Computed values

Compound & Space group & Method & Volume [Å^3/atom] & observed \\
\hline
Li2SrMgP2 & P-3m1 & r2SCANh & 18 & - \\
KAgTe & P6$_{3}$/mmc & r2SCAN+rVV10 & 31 & - \\
Gd$_{3}$Ni$_{2}$ & Pnma & PBE & 24 & Gd3Ni2 (C2/m): volume 23.18 Å³/atom (293 K, diffraction) \\
MgMn$_{2}$ZnGe$_{2}$ & P4mm & r2SCAN & 17 & - \\
Mo$_{3}$Ni$_{3}$BP$_{2}$ & P-62m & r2SCAN & 12 & - \\
Ba$_{3}$Co$_{3}$O$_{8}$ & Amm2 & r2SCAN+U & 14 & - \\
Pb$_{2}$Bi$_{4}$Sb$_{2}$Te$_{11}$ & R-3m & r2SCAN & 36 & - \\
MgNiGe2O6 & C2/c & r2SCAN+U & 11 & - \\